According to HSE06 hybrid DFT, RbSb (P2₁/c, no. 14) (remark: doubtful: it includes the strain energy of another functional's geometry) has a formation energy of -0.49 eV/atom. Experiment gives RbSb (P212121) a formation enthalpy of -100 kJ/mol (298.15 K, National Bureau of Standards selected value).

According to DFT (PBEsol), MgPt₅Al₂ (I4/mmm, no. 139) has a formation energy of -0.86 eV/atom.

At the r2SCAN+D3(BJ) level, NbTe₅ (Cmcm, no. 63) shows a formation energy of -0.25 eV/atom.

At the PET-MAD-S 1.6 (machine-learned potential) level, Sr₆AsP₂At₃ (C2/m, no. 12) shows a formation energy of -1.63 eV/atom.

At the PET-OMat-S (machine-learned potential) level, Ni7As2Te (I4/mmm) shows a formation energy of -0.13 eV/atom.

At the r2SCAN meta-GGA level, Zn₂Sn₂PBiSb₂ (C2, no. 5) (remark: doubtful: it includes the strain energy of another functional's geometry) shows a formation energy of -0.10 eV/atom.

According to r2SCAN meta-GGA, Ta₄Ru₅Zn (P4/mmm, no. 123) has a formation energy of -0.41 eV/atom.

According to PET-MAD-S 1.6 (machine-learned potential), Y6ZnSe5 (C2/m) has a formation energy of -1.80 eV/atom.

According to PET-OMat-S (machine-learned potential), K₂LiGaAs₂ (Cmce, no. 64) has a formation energy of -0.58 eV/atom.

According to r2SCAN+D3(BJ), silver sulfide (P2₁2₁2₁, no. 19) (remark: doubtful: it includes the strain energy of another functional's geometry) has a formation energy of -0.14 eV/atom. In the lab, Ag2S (P21/c) shows a formation enthalpy of -7.6 kcal/mol (298 K).

According to vdW-DF-cx, Au₃Cu₃Ga (P6₃/m, no. 176) (remark: doubtful: it includes the strain energy of another functional's geometry) has a formation energy of -0.06 eV/atom.

At the r2SCAN meta-GGA level, half-Heusler HoPdBi shows a formation energy of -0.97 eV/atom.

At the r2SCAN+SOC level, TaMo (C2/m, no. 12) (remark: doubtful: it includes the strain energy of another functional's geometry) shows a formation energy of -0.17 eV/atom.

According to HSE06 hybrid DFT, V₃Cu₂ (I4/mmm, no. 139) (remark: doubtful: it includes the strain energy of another functional's geometry) has a formation energy of 0.04 eV/atom.

According to r2SCAN meta-GGA, LaYTa₂O₈ (C2, no. 5) has a formation energy of -3.57 eV/atom.

At the rVV10 level, a sheet of AsSeCl (C2/m, no. 12) (1 layer thick) shows a formation energy of -0.38 eV/atom.

According to r2SCAN+D3(BJ), a sheet of Ag2RuBr6 (R-3) (1 layer) has a formation energy of -0.51 eV/atom.

At the vdW-DF-C09 level, LaHfNbN3 (P21/m) (remark: doubtful: it includes the strain energy of another functional's geometry) shows a formation energy of -1.89 eV/atom.

According to DFT-LDA, CoCuAl2 (Fm-3m) (remark: doubtful: it includes the strain energy of another functional's geometry) has a formation energy of -0.39 eV/atom.

At the r2SCAN meta-GGA level, IrInO₄ (P2₁/c, no. 14) shows a formation energy of -1.21 eV/atom.

At the WC level, Li₅CuO₄ (C2/m, no. 12) (remark: doubtful: it includes the strain energy of another functional's geometry) shows a formation energy of -1.62 eV/atom.

According to r2SCAN meta-GGA, Ti2Cr2C3 (C2/m) has a formation energy of -0.57 eV/atom.

At the PET-OMAD-S (machine-learned potential) level, Zr₆Cu₂PN (C2/m, no. 12) shows a formation energy of -0.77 eV/atom.

According to r2SCAN meta-GGA, CsPSSe₂ (Immm, no. 71) has a formation energy of -0.74 eV/atom.